First-principles data

* Li2Pd2Zn (space group I4/mmm, no. 139): DFT-r2SCAN density 6.82 g cm⁻³, formation energy with respect to competing phases 42 meV/atom, energy of cohesion 3.02 eV/atom, density of states at the Fermi level 0.23 per eV per atom
* BaCu2GeS4 (space group P3121, no. 152): DFT-HSE06 theoretical Eg^dir 2.37 eV, theoretical fundamental gap including spin–orbit effects 2.36 eV; vs experiment: band gap = 2.47 eV (powder)
* RbKCuVSe4 (space group C2/c, no. 15): DFT-HSE06 theoretical Eg^dir 2.15 eV
* Y3Ni2Cu9 (space group Immm, no. 71): DFT-r2SCAN density 7.48 g cm⁻³, formation energy with respect to competing phases 44 meV/atom, energy of cohesion 4.24 eV/atom, density of states at the Fermi level 0.46 per eV per atom
* V13O16 (space group I-43m): DFT-r2SCAN energy lowering from the most stable collinear to a non-collinear spin structure 0.0 meV per magnetic atom, frozen-geometry noncollinear (NCL) energy gain 0.0 meV per magnetic atom, noncoplanar energy gain ΔE vs. the lowest collinear or coplanar spin arrangement 0.0 meV per magnetic atom, stabilization energy of the most stable spin configuration found, collinear or not, relative to the trial's own configuration 0.0 meV per magnetic atom, net magnetic moment per magnetic atom with unconstrained spin directions 0.00 μB, net magnetization after relaxing the spin orientations 0.00 T
* Si3N4 (space group C2/m): a learned potential, on slabs that it relaxed and DFT didn't Wulff-averaged surface energy from slabs optimized by a machine learning interatomic potential without DFT relaxation 2.04 J/m², Wulff area fraction of the main facet family from slabs relaxed with a machine-learning potential but not with DFT 41 %, Wulff shape flatness (MLIP-relaxed slabs, no DFT relaxation) 1.74, elongation of the equilibrium crystal shape from slabs relaxed with a machine-learned potential rather than DFT 1.02, Wulff shape sphericity (MLIP-relaxed slabs, no DFT relaxation) 0.87
* TiW2O6 (space group P21/c, no. 14): DFT-HSE06 theoretical band gap 0.87 eV
* Cd(NH3)F2 (space group R3m, no. 160): r2SCAN+D4 mean atomic volume 9.7 Å³/atom
* Zr5Pb3O (space group P63/mcm, no. 193): DFT-r2SCAN magnetic moment 0.00 μB per atom
* Ni2Se3 (space group P-31c): r2SCAN+rVV10 heat of formation -0.34 eV/atom
* NiPt2Te2 (space group R-3m): DFT-r2SCAN bulk elastic modulus 134 GPa
* Cs8NiPt3As8 (space group C2/m, no. 12): DFT-HSE06 theoretical band gap 1.49 eV
* Rb3YIrO6 (space group R-3c, no. 167): DFT-r2SCAN density 5.36 g cm⁻³, formation energy with respect to competing phases 17 meV/atom, energy of cohesion 4.67 eV/atom
* MgZr4O9(211) surface (space group I-4, no. 82): DFT-r2SCAN surface energy 1.52 J/m²
* MgSiSeS2 (space group Cmc21, no. 36): the study of doping limits (r2SCAN+rVV10, against HSE06's band edges) E_pin(p-type) − E_VBM 0.57 eV, CBM energy minus n-type Fermi-level pinning energy 0.34 eV, lesser of the p-type doping limit above EV and the n-type doping limit below EC 0.34 eV
* La3AlO6 (space group Cmc21): DFT-HSE06 theoretical Eg^dir 5.89 eV, density 5.79 g cm⁻³, formation energy with respect to competing phases 20 meV/atom